compound	space group	system	functional	remark	result	lab value
BeSe2	Pnnm, no. 58	pressure: 2 GPa	r2SCAN-L	-	average volume per atom 17.4 A^3/atom	-
cinnabar (mercury(II) sulfide)	P3221, no. 154	pressure: 0.5 GPa	PBEsol+D3(BJ)	-	CBM effective mass 0.74 m₀	HgS (zinc blende, F-43m) at ambient pressure: electron mass = 0.05 m_e
Al5Cu3	C2/m, no. 12	-	r2SCAN+D3(BJ)	-	calculated band gap Eg 0.00 eV	-
BiPb2Pd8	C2/m, no. 12	-	DFT-HSE06	-	electronic density of states near the Fermi level (within about 0.4 eV) 0.359 states/eV per atom	-
TiZnH6	Fm-3m, no. 225	-	DFT-PBEsol	doubtful: the cell is unstable against strain in DFT	elastic stiffness coefficient c11 118.1 GPa; elastic stiffness coefficient c12 18.05 GPa; elastic stiffness coefficient c44 -11.66 GPa	-
Ga2LaAg3O6	C2/m, no. 12	-2% [100] uniaxial strain	LAK	-	calculated Eg^dir 1.645 eV	-
Bi4Ir4TeS3	R3, no. 146	-	LAK	-	hole effective mass (harmonic mean over directions) 0.410 m₀; median optical transition energy 2.751 eV	-
TlIBr6	P-1, no. 2	lattice parameters set to KIBr6 values	WC	-	calculated band gap Eg 1.55 eV	-
SnPb3S4	C2/c, no. 15	-0.5% [001] uniaxial strain	PET-OMat-S (machine-learned potential)	-	average volume per atom 26.5 A^3/atom	-
U4Te3O4	I4/mmm	-	PBEsol+SOC	-	maximum local spin moment 2.072 μ_B; maximum magnitude of the site-projected orbital moment 1.744 μ_B	-
PdRhAs	P4/nmm, no. 129	+0.8% [100] uniaxial strain	TASK	-	calculated band gap Eg 0.00 eV	-
ZnIr2Sc3	P4/mmm, no. 123	lattice parameters set to Sc3Co2Zn values	DFT (LDA)	-	electronic density of states near the Fermi level (within about 0.2 eV) 0.390 states/eV per atom	-
GaIn2PSb2	I-4m2, no. 119	-	MACE-MPA-0 (machine-learned potential)	-	ΔHf -0.15 eV per atom	-
PtFe2Cr	I-4m2, no. 119	-	DFT-PBEsol	doubtful	density ρ 12.19 g/cc; mean nearest-neighbour (NN) spacing 2.576 Å; lattice constant a 3.644 Å; lattice parameter c 7.362 Å; mean bond length between the Cr site and its 12 nearest neighbours 2.585 Å	-
Al4IrCeGe2	P4/mmm, no. 123	-	DFT-PBEsol	-	spin polarization near EF 65.78 %; maximum local spin moment 0.533 μ_B	-
Mo3VSe5Te3	P3m1, no. 156	-	optB88-vdW	-	magnetic moment per atom 0.08 μB/atom	-
Al2CoSr2O6	C2/m, no. 12	-	DFT-r2SCAN	-	magnetic moment per atom 0.27 μB/atom	-
CoCr2Ge	P4/mmm, no. 123	-	MACE-MPA-0 (machine-learned potential)	-	average volume per atom 12.0 A^3/atom	-
Mo4Ti3	I4/mmm, no. 139	(001) plane strained biaxially by +1.6%	DFT-r2SCAN	-	lattice constant a 3.192 Å; lattice parameter c 22.34 Å; density ρ 7.696 g/cc; mean nearest-neighbour (NN) spacing 2.722 Å; minimum distance from Ti to its nearest neighbors 2.736 Å; maximum distance from Ti to its first-shell neighbors 3.389 Å	-
K3SbO4	Imm2	-	SevenNet-l3i5+D3(BJ) (machine-learned potential)	without LO-TO splitting	highest optical phonon frequency at Γ 748 1/cm	-
CdSnSeTe	P63mc, no. 186	lattice parameters set to SnZnSeTe values	GLLB-SC	-	CBM effective mass 0.29 m₀	-
AuIr2Zr	P4/mmm, no. 123	+2% [001] uniaxial strain	PET-OMAD-S (machine-learned potential)	-	E_strain 4.985 meV per atom; σ (uniaxial, tension positive) 5.134 GPa	-
TiCo4Al3	I4/mmm	at 12 GPa	DFT-r2SCAN	-	magnetic moment per atom 0.15 μB/atom	-
In4O3	I4/mmm	-	revTPSS	doubtful: it includes the strain energy of another functional's geometry	ΔHf -0.73 eV per atom	-
AlZr3N	Cmcm, no. 63	(010) plane strained biaxially by +1.6%	DFT-HSE06	-	average volume per atom 17.7 A^3/atom	-
Ga3PAs2	P-3m1, no. 164	-	vdW-DF	-	electronic density of states near the Fermi level (within about 0.2 eV) 0.545 states/eV per atom	-
antimony sesquioxide	P21/m, no. 11	-	rev-vdW-DF2	-	calculated Eg^dir 2.894 eV	Sb2O3 (orthorhombic, Pccn): optical gap = 3.3 eV
TaLi3S3Te	R3m, no. 160	-	MACE-MPA-0 (machine-learned potential)	-	minimum optical phonon frequency ω_min at the Γ point (imaginary modes negative) 61.15 1/cm	-
AgCu5P	P4/mmm, no. 123	shear strain of +4.5% between the [110] and [001] directions	DFT-r2SCAN	-	mean nearest-neighbour (NN) spacing 2.393 Å; minimum distance from Cu to its nearest neighbors 2.305 Å; maximum distance from Cu to its first-shell neighbors 3.106 Å	-
C6H10INO2	P-1	at 8 GPa	rVV10	-	average volume per atom 7.7 A^3/atom	C6H10INO2 (P-1) at ambient pressure: volume = 10.57 Å³/atom (293 K, diffraction)
C8H26Al2N4	P-1, no. 2	(001) plane strained biaxially by +1%	rVV10	-	CBM effective mass 1.19 m₀	-
Rh2SrBa3O9	P-3m1, no. 164	-	DFT-r2SCAN	-	electronic density of states near the Fermi level (within about 0.4 eV) 0.344 states/eV per atom; spin polarization near EF -93.31 %; maximum local spin moment 1.102 μ_B	-